Simulation summary

Task: estimate the r²SCAN result for Ta3GaN6 in No. 5.
Answer: mean atomic volume 12.5 Å³/atom

Q: What does r2SCANh give for RhFeO3 in No. 194?
A: The mean atomic volume is 10.6 Å³/atom.

Q: What does HSE give for rutile GeO2 in No. 136?
A: The mean atomic volume is 9.3 Å³/atom.
In experiments on GeO2 (P42/mnm), the volume is 9.26 Å³/atom (diffraction).

Q: What does r²SCAN give for V2Ba2Se5 in No. 2?
A: The mean atomic volume is 29.6 Å³/atom.

Task: estimate the r²SCAN result for Al2AsP in P-4m2.
Answer: mean atomic volume 21.7 Å³/atom

Task: estimate the r²SCAN result for W2In2O5 in No. 61.
Answer: mean atomic volume 14.8 Å³/atom

Q: What does r²SCAN give for Y2LaH6 in No. 123?
A: The mean atomic volume is 12.8 Å³/atom.

Task: estimate the r²SCAN result for Ni2Fe in No. 63.
Answer: mean atomic volume 11.0 Å³/atom

Task: estimate the r²SCAN result for Ta4Si in Cmmm.
Answer: mean atomic volume 17.0 Å³/atom

Q: What does r²SCAN give for InGeRuO6 in No. 163?
A: The mean atomic volume is 11.1 Å³/atom.

Q: What does r²SCAN give for Zr2Y2O7 in No. 1?
A: The mean atomic volume is 13.1 Å³/atom.

Q: What does r²SCAN give for Sc2SrO2 in No. 129?
A: The mean atomic volume is 20.3 Å³/atom.